Calculated properties

Formula & Symmetry & System & lab value & Method & Remark & Result \\
\hline
hexagonal close-packed sodium & - & - & - & MACE-MPA-0 (machine-learned potential) & - & energy relative to the body-centred cubic (bcc) structure -1.57 meV per atom \\
SiGe & I-4m2 & - & - & GFN1-xTB (tight binding) & - & second-order elastic constant C33 116.0 GPa; second-order elastic constant C44 47.79 GPa; Hill-averaged Poisson ratio 0.285; Vickers hardness predicted by an empirical model 5.970 GPa; v_L (polycrystal) 6.023 km/s; polycrystalline transverse sound velocity 3.301 km/s \\
Ga2TeSe & R3m & -0.75% biaxial strain in the (0001) plane & - & PBE+D3(BJ) & - & volume 26.9 Å³ per atom \\
Mg2CdZnTe4 & #6 & ordered, space group Pm, 46% unlike pairs & - & PBE & - & calculated bandgap energy 1.39 eV \\
Mg2LiGe & #216 & - & - & r²SCAN & - & ΔE_f -0.12 eV per atom \\
willemite-II silicon nitride & - & - & Si3N4 (beta, P63/m): highest zone-centre phonon 1045 cm⁻¹ (ceramic, 300 K, micro-Raman) & PBE & without LO-TO splitting & highest-frequency Γ mode without LO–TO splitting 906 1/cm \\
B1 yttrium monoselenide & - & -1.2% biaxial strain parallel to (001) & unstrained YSe (Fm-3m): volume 23.76 Å³/atom (diffraction) & r²SCAN & - & volume 23.4 Å³ per atom \\
CdHg2Te3 & #44 & +1.2% biaxial strain parallel to (001) & - & LDA & - & volume 34.0 Å³ per atom \\
W3Mn3Pt2 & P-6m2 & - & - & MACE-MPA-0 (machine-learned potential) & without LO-TO splitting & highest-frequency Γ mode without LO–TO splitting 189 1/cm \\
LaBiGa2O6 & I-42m & - & - & SevenNet-l3i5 (machine-learned potential) & - & ΔE_f -2.04 eV per atom \\
HfSeTe & - & isolated sheet & - & HSEsol & - & calculated direct band gap 1.272 eV \\
ordered Ga0.5Al0.5As & #156 & ordered, space group P3m1, 50% unlike pairs & - & PBE & - & volume 23.8 Å³ per atom \\
Pb2HfTiO6 & #160 & - & - & MACE-MPA-0 (machine-learned potential) & without LO-TO splitting & highest-frequency Γ mode without LO–TO splitting 766 1/cm \\
Nb3Sn (niobium-tin) & #221 & -1% biaxial strain parallel to (111) & - & SevenNet-l3i5 (machine-learned potential) & - & E(ε) − E(0) 1.110 meV per atom; average in-plane stress (tensile positive) -0.955 GPa \\
TiSi2GeO8 & #2 & - & - & r²SCAN & - & volume 8.8 Å³ per atom \\
LuVAg & #42 & - & - & PBEsol & doubtful & c-axis lattice parameter 11.26 Å \\
half-Heusler TiNiSi & - & - & TiNiSi (Pnma): volume 13.19 Å³/atom (diffraction) & PBEsol & - & volume 14.0 Å³ per atom \\
InGaAsSb & #160 & - & - & PET-OMat-S (machine-learned potential) & - & volume 30.2 Å³ per atom \\
ZrTi2SnO8 & Imm2 & - & - & PBEsol & - & calculated direct band gap 1.733 eV \\
CdPdO2 & #123 & - & - & PBEsol & without LO-TO splitting & highest-frequency Γ mode without LO–TO splitting 605 1/cm \\
PbSi2CGe2 & #8 & in the unit cell of SnSi2CGe2 & - & r²SCAN & - & average distance from each atom to its closest neighbor 2.138 Å; mean first-shell distance ⟨R⟩ for the Pb site 2.352 Å \\
NiAs-type molybdenum mononitride & #194 & +2.25% biaxial strain parallel to (10-10) & unstrained MoN (P63mc): volume 10.01 Å³/atom (diffraction) & PBE & - & volume 10.4 Å³ per atom \\
Ti2PtSe2Te4 & #156 & - & - & rev-vdW-DF2 & - & density 7.035 g cm⁻³; average distance from each atom to its closest neighbor 2.662 Å; unit-cell edge length a 3.808 Å; c-axis lattice parameter 18.02 Å; average of the 6 shortest interatomic distances from the Ti site 2.700 Å \\
β-tridymite silica & - & uniaxial strain ∥ [0001]: -0.8% & unstrained SiO2 (P63/mmc): volume 15.23 Å³/atom (diffraction) & PET-OMAD-S (machine-learned potential) & - & volume 17.1 Å³ per atom \\